Formula; Space group; Case; Functional; Result; measured
ordered TiTa0.5Nb0.5Co4; No. 156; -; PBE+rVV10L; "density of states within about 0.4 eV of the Fermi level 1.470 states/eV per atom; spin polarisation near the Fermi level -11.81 %; largest spin moment on one atom 0.817 μB"; -
3R-moly disulfide; -; -0.5% (0001) biaxial strain; PET-MAD-S 1.6+D3(BJ) (machine-learned potential); volume 17.6 Å³ per atom; unstrained MoS2 (R3m): volume = 17.73 Å³/atom (diffraction)